Computed values

Cu5AgSi (#123), keeping the Pd5AgSi lattice
functional: r2SCAN
ρ_ab (phonon-limited, 300 K): 16.00 μΩ·cm
300 K lattice-scattering resistivity along c: 17.12 μΩ·cm
λ_e-ph: 0.655
electron MFP at 300 K: 6.241 nm

TiZn3Ga3 (#166)
functional: r2SCAN
ρ_ab (phonon-limited, 300 K): 14.64 μΩ·cm
300 K lattice-scattering resistivity along c: 21.48 μΩ·cm
λ_e-ph: 0.307
electron MFP at 300 K: 11.31 nm

NbZnIn2 (#123)
functional: r2SCAN
ρ_ab (phonon-limited, 300 K): 40.78 μΩ·cm
300 K lattice-scattering resistivity along c: 38.37 μΩ·cm
λ_e-ph: 0.779
electron MFP at 300 K: 4.062 nm

Ni2PdSn (#123)
functional: PBEsol
remark: doubtful
ρ_ab (phonon-limited, 300 K): 39.91 μΩ·cm
300 K lattice-scattering resistivity along c: 34.68 μΩ·cm
λ_e-ph: 0.094
electron MFP at 300 K: 12.95 nm

Ca2IrZn6 (#164)
functional: r2SCAN
ρ_ab (phonon-limited, 300 K): 21.70 μΩ·cm
300 K lattice-scattering resistivity along c: 17.61 μΩ·cm
λ_e-ph: 0.392
electron MFP at 300 K: 8.214 nm

Nb2PtPd (I4/mmm), on the lattice of Nb2PtNi
functional: PBEsol
ρ_ab (phonon-limited, 300 K): 8.432 μΩ·cm
300 K lattice-scattering resistivity along c: 8.035 μΩ·cm
λ_e-ph: 0.328
electron MFP at 300 K: 10.03 nm

IrRh (#141)
functional: r2SCAN
ρ_ab (phonon-limited, 300 K): 6.166 μΩ·cm
300 K lattice-scattering resistivity along c: 7.520 μΩ·cm
λ_e-ph: 0.415
electron MFP at 300 K: 7.135 nm

hcp Pd (P63/mmc)
functional: r2SCAN
ρ_ab (phonon-limited, 300 K): 15.57 μΩ·cm
300 K lattice-scattering resistivity along c: 16.14 μΩ·cm
λ_e-ph: 0.692
electron MFP at 300 K: 4.309 nm
experiment: Pd (Fm-3m): resistivity = 10.8 μΩ cm (bulk value); Pd (fcc, Fm-3m): resistivity = 10.8 μΩ cm (273 K)

RuB (P63/mmc)
functional: PBEsol
ρ_ab (phonon-limited, 300 K): 6.256 μΩ·cm
300 K lattice-scattering resistivity along c: 35.25 μΩ·cm
λ_e-ph: 0.255
electron MFP at 300 K: 13.30 nm

ZrIn2Al (#139)
functional: r2SCAN
ρ_ab (phonon-limited, 300 K): 11.57 μΩ·cm
300 K lattice-scattering resistivity along c: 12.01 μΩ·cm
λ_e-ph: 0.209
electron MFP at 300 K: 15.95 nm

Ti3W2Al (P4/mmm)
functional: r2SCAN
ρ_ab (phonon-limited, 300 K): 20.07 μΩ·cm
300 K lattice-scattering resistivity along c: 153.3 μΩ·cm
λ_e-ph: 0.686
electron MFP at 300 K: 3.376 nm

In (#139), under uniaxial strain of +1% in the [001] direction
functional: PBEsol
ρ_ab (phonon-limited, 300 K): 7.716 μΩ·cm
300 K lattice-scattering resistivity along c: 7.519 μΩ·cm
λ_e-ph: 0.897
electron MFP at 300 K: 9.967 nm
experiment: unstrained In (I4/mmm): resistivity = 8.33 μΩ cm (in the basal plane, 298 K), electron–phonon coupling constant = 0.805 (inversion of superconducting tunnelling spectra); unstrained In (tetragonal, I4/mmm): resistivity = 8 μΩ cm (single crystal, along c, 298 K)

BaAuZn2 (R3m), on the lattice of BaCuZn2
functional: r2SCAN
ρ_ab (phonon-limited, 300 K): 18.73 μΩ·cm
300 K lattice-scattering resistivity along c: 103.4 μΩ·cm
λ_e-ph: 0.661
electron MFP at 300 K: 5.563 nm

Y2NiMg (#123), keeping the Y2NiZn lattice
functional: PBEsol
ρ_ab (phonon-limited, 300 K): 23.33 μΩ·cm
λ_e-ph: 0.361
electron MFP at 300 K: 5.478 nm

Sc2Pd3In2 (#166)
functional: r2SCAN
ρ_ab (phonon-limited, 300 K): 34.29 μΩ·cm
300 K lattice-scattering resistivity along c: 15.90 μΩ·cm
λ_e-ph: 0.247
electron MFP at 300 K: 11.36 nm

Ta3AsP2 (#187)
functional: PBEsol
remark: doubtful
ρ_ab (phonon-limited, 300 K): 27.64 μΩ·cm
300 K lattice-scattering resistivity along c: 13.68 μΩ·cm
λ_e-ph: 0.073
electron MFP at 300 K: 26.79 nm